Calculated properties

Nb2O5 (Pmmn) by r2SCAN+rVV10 → min. optical phonon freq. at Γ (imag. as negative) 37.46 cm⁻¹
Ba2SrTi3O9 (Amm2), +1.6% biaxial strain in the (001) plane by rigid-ion Morse (force field) (remark: doubtful) → strain energy 6.749 meV atom⁻¹, mean biaxial stress (tension positive) 5.237 GPa
ordered W0.5Mo0.5N (Pnnm, No. 58), (001)-plane biaxial strain: +1.6% by DFT (PBE) → longest Mo–neighbour distance in the first coordination sphere 2.208 Å, ε_⊥ (normal to the (001) plane) -1.152 %
GaAl2P2As (P3m1) by optB88-vdW → volume per atom 22 Å^3/atom
ordered W0.75Mo0.25O3 (Cm, No. 8) by DFT (PBEsol) (remark: doubtful) → m_h* (harmonic average over directions) 1.695 m₀
MoSeTe, two-dimensional crystal by r2SCAN meta-GGA (remark: doubtful) → electron affinity 3.6 eV
nickel tungstate (NiWO4) (P2/c, No. 13) by PBEsol+U → electron effective mass m* 1.17 m₀
cubic zirconium nitride by r2SCAN meta-GGA → bulk modulus B_0 265 GPa [lab value: bulk modulus 216 GPa (single crystal, from measured single-crystal elastic constants)]
HfCoSi4 (Amm2, No. 38), cell parameters taken from HfTiSi4 by DFT (PBEsol) → D(E) averaged from about 0.2 eV below to about 0.2 eV above E_F 0.553 states/eV per atom
sodium thioantimonite (Na3SbS3) (R3c, No. 161) by revPBE+D3(BJ) (remark: doubtful) → electron effective mass m* 1.33 m₀
InScN2 (Pna21), -1.2% uniaxial strain along [100] by DFT (PBEsol) → volume per atom 15 Å^3/atom
GeZrO3 (Amm2, No. 38), cell parameters taken from GeSnO3 by DFT (PBE) → electron effective mass m* 0.54 m₀
CsGd2Ag3Te5 (Cmcm) by PBE+U → volume per atom 32 Å^3/atom [lab value: volume 31.20 Å³/atom (293 K, diffraction)]
Cd2SnGeO6 (R3, No. 146), at a pressure of 8 GPa by PET-OMAD-S (machine-learned potential) → volume per atom 11 Å^3/atom
CdZn2S3 (P3m1, No. 156), +3% [11-20] uniaxial strain, lateral dimensions fixed by Stillinger-Weber (force field) → strain energy 8.256 meV atom⁻¹, axial stress under uniaxial loading (tensile positive) 4.087 GPa
cubic sodium selenoantimonate (I-43m, No. 217) by DFT (PBE) → lattice constant a 7.567 Å, density 3.884 g/cm^3, mean nearest-neighbour (NN) spacing 2.739 Å [lab value: a = 7.501 Å (cubic, synchrotron powder XRD)]
ordered Ga0.75Al0.25N (P3m1, No. 156), (10-10)-plane biaxial strain: -0.5% by PET-OMat-S (machine-learned potential) → strain energy 0.683 meV atom⁻¹, mean biaxial stress (tension positive) -1.921 GPa
K2TaNbO6 (P4/mmm) by RPBE → volume per atom 13 Å^3/atom
TiCo (Pm-3m, No. 221), (001)-plane biaxial strain: +1.5% by PET-OMat-S (machine-learned potential) → volume per atom 13 Å^3/atom
Hf4AuCu (C2/m), -3% biaxial strain in the (001) plane, other dimensions held by MACE-MPA-0 (machine-learned potential) → strain energy 36.10 meV atom⁻¹, mean biaxial stress (tension positive) -10.54 GPa
Hf2Ta2TiSe10 (P3m1), +0.5% biaxial strain in the (0001) plane by PBE+D3(BJ) → volume per atom 22 Å^3/atom
FeCo2Pt (Fm-3m, No. 225) by DFT (PBE) → total magnetic moment per atom 1.7 μB/atom
SrPbPI (Pmm2, No. 25) by GLLB-SC → m_h* (harmonic average over directions) 1.008 m₀
pyrite-type magnesium ditelluride (Pa-3, No. 205), (111) plane strained biaxially by +3%, remaining dimensions unchanged by DFT (PBEsol) → m_h* (harmonic average over directions) 0.572 m₀, strain energy 14.73 meV atom⁻¹, mean biaxial stress (tension positive) 2.590 GPa
B1 silver chloride, applied [110]–[001] shear of +1.12% by r2SCAN meta-GGA → strain energy 0.050 meV atom⁻¹, shear component of the stress tensor 0.060 GPa
alpha-silver orthovanadate by revTPSS → m_h* (harmonic average over directions) 1.126 m₀
Na2Mn3RuO8 (P6_3mc, No. 186) by PBE+U → total magnetic moment per atom 1.1 μB/atom
GeSb2Se4 (I-4m2, No. 119) by DFT (PBEsol) (remark: without LO-TO splitting) → highest-frequency Γ mode without LO–TO splitting 139 cm⁻¹
In3GaSe3S (P3m1, No. 156), at a pressure of 1 GPa by HSEsol → calculated E_g (direct) 1.226 eV
Li4CaSe2I2 (P4/mmm, No. 123) by DFT (PBEsol) → E_f -1.4 eV per atom
PtPdSi2 (Pmc2_1, No. 26) by DFT (PBE) → D(E) averaged from about 0.2 eV below to about 0.2 eV above E_F 0.276 states/eV per atom
NbW3S8, two-dimensional crystal, uniaxial strain ε_xx = +2.4%, x ∥ shortest lattice vector by DFT (PBEsol) → in-plane transverse strain -0.587 %